According to MACE-MPA-0 (machine-learned potential), Cs3BrI2 (space group P4/mmm) (ε_biax = +1.5% in the (001) plane) has an atomic volume of 49.1 Å^3/atom.
According to GGA-PBE, face-centered cubic Pt has an atomic volume of 15.6 Å^3/atom. In the lab, it shows a volume of 15.08 Å³/atom (diffraction).
At the GGA-PBEsol level, Ir2MgO4 (space group Fd-3m) shows an atomic volume of 11.6 Å^3/atom.
According to GGA-PBEsol, V2InYO8 (space group I-4) has an atomic volume of 11.3 Å^3/atom.
According to rev-vdW-DF2, HfTiGeSi3 (space group C2) has an atomic volume of 15.8 Å^3/atom.
At the MACE-MPA-0 (machine-learned potential) level, Sc2GeSnO7 (space group Cm) shows an atomic volume of 13.8 Å^3/atom.
At the GGA-PBEsol level, Co7Fe (space group P4/mmm) shows an atomic volume of 10.5 Å^3/atom.
At the PBE+D3(BJ) level, epsilon-InSe shows an atomic volume of 29.0 Å^3/atom.
At the rigid-ion Morse (force field) level, GeSi2O6 (space group C2) (ε_biax = +0.8% in the (100) plane) shows an atomic volume of 13.9 Å^3/atom.
According to MACE-MPA-0 (machine-learned potential), HgMgTe2 (space group P63mc) has an atomic volume of 35.8 Å^3/atom.
According to rev-vdW-DF2, InCuAu2 (space group Pmmm) has an atomic volume of 17.1 Å^3/atom.
According to GGA-PBEsol, cinnabar HgTe (space group P3121) (under 4 GPa pressure) has an atomic volume of 26.9 Å^3/atom. Experiment gives HgTe (F-43m) at ambient pressure a volume of 33.85 Å³/atom (diffraction).